Calculated properties

| compound | symmetry | case | theory | lattice parameter a [Å] | ρ_calc [g/cm3] | mean NN distance [Å] | minimum first-shell distance around Sn [Å] | longest Sn–X distance (X = first-shell neighbor) [Å] | relative volume change [%] | experimental value |
|---|---|---|---|---|---|---|---|---|---|---|
| antiperovskite SnCa3O | Pm-3m, No. 221 | P = 2 GPa | r2SCAN meta-GGA | 4.777 | 3.884 | 2.586 | 3.378 | 3.378 | -3.056 | SnCa3O (Pm-3m) at ambient pressure: a = 4.827 Å (single crystal, 295 K, single-crystal X-ray diffraction) |